DFT results

formula & space group & case & theory & remark & result & experiment \\
\hline
TaIr$_2$Cu & I4/mmm, No. 139 & Pd-on-Ir substitution (PdIr), 1 in 16 & MGGAC & - & density of states N(E) averaged over approximately E$_F$ ± 0.4 eV 0.455 states/eV per atom & - \\
InGaS2 & P63mc & sheet, 2 layers & HSE06@PBE & doubtful & conduction band minimum below the vacuum level 4.54 eV & - \\
Mg$_3$Pt$_4$Zn & C2/m, No. 12 & Ca-on-Mg substitution (CaMg) (next to 8 Pt and 4 Zn), 1 in 12 & DFT-HSE06 & - & ΔE$_{sub}$ 0.86 eV & - \\
TiNi$_2$Si$_3$ (101) surface & I4/mmm, No. 139 & 11.0 Å film & r2SCAN+rVV10 & - & density of states N(E) averaged over approximately E$_F$ ± 0.2 eV 0.423 states/eV per atom & - \\
Cd3S2Te & P63mc & (10-10) surface, 3.7 Å film & DFT (LDA) & doubtful: it includes the strain energy of another functional's geometry & γ$_{surf}$ 0.33 J/m2 & - \\
Mg2Rh5CoB2 & P4/mbm & neutral B-on-Rh antisite (14-fold site), 40-atom cell, from the pure elements & DFT-PBEsol & - & formation energy 1.95 eV & - \\
SrCo$_2$Ga$_2$ (100) surface & I4/mmm, No. 139 & 8.3 Å film & DFT (LDA) & doubtful & density of states N(E) averaged over approximately E$_F$ ± 0.2 eV 1.192 states/eV per atom; spin polarization near the Fermi level -35.48 % & - \\
Sc$_3$ZrSn$_2$N$_2$ & P3m1, No. 156 & Nb-on-Zr substitution (NbZr), 1 in 4 & DFT-r2SCAN & - & density of states N(E) averaged over approximately E$_F$ ± 0.4 eV 0.368 states/eV per atom & - \\
Ta$_2$V$_2$C$_3$ & P$\bar{1}$, No. 2 & Hf-on-Ta substitution ($\mathrm{Hf_{Ta}}$), 1 in 10 & DFT-PBEsol & - & density of states N(E) averaged over approximately E$_F$ ± 0.4 eV 0.488 states/eV per atom & - \\
hexagonal YInO$_3$ & P6$_3$cm, No. 185 & - & DFT-HSE06 & - & computed largest energy gap near the Fermi level 3.600 eV; computed E$_{gap}$ (HOMO-LUMO) 3.600 eV & band gap = 3.8 eV (powder, diffuse reflectance edge) \\
Ba$_2$TiNbO$_6$ & Fm$\bar{3}$m, No. 225 & Cd-on-Ti substitution (CdTi), 1 in 4 & DFT-r2SCAN & - & density of states N(E) averaged over approximately E$_F$ ± 0.4 eV 0.123 states/eV per atom & - \\
Ti$_2$MoN$_3$ & P4/mmm, No. 123 & - & DFT-PBEsol & - & density of states N(E) averaged over approximately E$_F$ ± 0.4 eV 0.737 states/eV per atom & - \\